DFT results

| Formula | Space group | System | observed | Method | Remark | Result |
|---|---|---|---|---|---|---|
| GaAl2PSb2 | #8 | constrained to the GaAl2AsSb2 lattice | - | DFT (LDA) | - | hole eff. mass (directional harmonic avg.) 0.161 m₀ |
| rutile SnO2 | #136 | (001) biaxial strain, ε = -4.5% | unstrained SnO2 (P42/mnm): volume = 11.97 Å³/atom (diffraction) | rigid-ion Morse (force field) | - | V/N 11.3 Å³/atom |
| antifluorite Na2Se | Fm-3m | - | - | DFT-PBEsol | - | m_e* 0.23 m₀ |
| rock-salt ScN | #225 | - | bulk modulus = 221 GPa (powder, synchrotron XRD in a diamond anvil cell to 53.9 GPa) | DFT (r2SCAN) | - | bulk modulus 214 GPa |
| C15 ZrZn2 | #227 | -1% [001] uniaxial strain | - | DFT (r2SCAN) | doubtful | phonon contribution to the basal-plane electrical resistivity at room temperature 87.41 μΩ·cm; 300 K lattice-scattering resistivity along c 95.30 μΩ·cm; electronic mean free path ℓ at room temperature 1.450 nm |
| La3Cd2Hg | #164 | - | - | WC | doubtful: it includes the strain energy of another functional's geometry | E_mix (ref. LaCd and LaHg, both Pm-3m) 1.530 meV/atom |
| sphalerite ZnSe | - | at a pressure of 1 GPa | ZnSe (F-43m) at ambient pressure: volume = 22.76 Å³/atom (diffraction) | PET-MAD-S 1.6 (machine-learned potential) | - | V/N 22.4 Å³/atom |
| SrPbTe2 | P4/mmm | - | - | DFT-PBEsol | - | bulk modulus 40 GPa |
| hcp Ti | - | - | volume = 17.66 Å³/atom (diffraction) | CHGNet 0.3.0 (machine-learned potential) | - | V/N 17.4 Å³/atom |
| zinc-blende BP | #216 | +0.5% [111] uniaxial strain | unstrained BP (F-43m): volume = 11.77 Å³/atom (diffraction) | PBE+D3(BJ) | - | V/N 11.5 Å³/atom |
| AlB2-type ZrB2 | - | (10-10) biaxial strain, ε = +1% | unstrained ZrB2 (P6/mmm): volume = 10.18 Å³/atom (diffraction) | DFT (r2SCAN) | - | V/N 10.5 Å³/atom |
| B2AlPSb2 | #119 | - | - | DFT-PBEsol | - | ΔE_f 0.30 eV atom⁻¹ |
| Be | P63/mmc | at 6 GPa | Be (P63/mmc) at ambient pressure: bulk modulus = 115.1 GPa | PET-OMAD-S (machine-learned potential) | - | bulk modulus 141 GPa |
| ordered Ga0.5Al0.5P | #156 | (0001) biaxial strain, ε = +1% | - | PBEsol+D3 | - | V/N 20.6 Å³/atom |
| Cu3LaAl2O6 | #12 | - | - | SevenNet-l3i5 (machine-learned potential) | - | Hill shear modulus 54.38 GPa; Hill Young's modulus E_H 143.9 GPa; ω_max(Γ) of the simulation cell 735.1 cm^-1; Poisson's ratio (Hill) 0.323; longitudinal sound speed in the polycrystalline material 6.234 km s⁻¹; shear sound speed (polycrystalline) 3.184 km s⁻¹ |
| LiAlTe2 | I-42d | - | - | DFT (LDA) | - | m_e* 0.37 m₀ |
| GaBPSb | P3m1 | - | - | DFT (LDA) | - | ΔE_f -0.03 eV atom⁻¹ |
| GaAl2BN4 | #121 | (100) biaxial strain, ε = +0.8% | - | DFT (LDA) | - | calculated E_gap 3.02 eV |
| Cu3Al2InO6 | #12 | - | - | DFT-PBE | - | m_e* 0.60 m₀ |
| ZnTe | F-43m | +1.6% biaxial strain in the (001) plane, other dimensions held | - | PBE+D3(BJ) | - | frequency of the lowest Γ-point optical mode (negative values denote imaginary frequencies) 186.2 cm^-1 |
| α-WC | - | +2.4% [0001] uniaxial strain | unstrained WC (P-6m2): resistivity = 19 μΩ cm | DFT (r2SCAN) | - | electrical resistivity at 300 K 13.3 μΩ·cm |
| AlB2-type TaB2 | #191 | strained +3.6% in shear between [1-100] and [0001] | unstrained TaB2 (P6/mmm): band gap = 0 eV (metallic, no gap) | WC | - | calculated E_gap 0.00 eV |
| ordered ZnS0.5Te0.5 | #156 | - | - | DFT-PBE | - | V/N 24.6 Å³/atom |
| Ca3Ga3SnGe2H3 | #146 | - | - | DFT-PBE | - | hole eff. mass (directional harmonic avg.) 0.083 m₀; E_mix (ref. CaGaGeH and CaGaSnH, both P3m1) 5.404 meV/atom |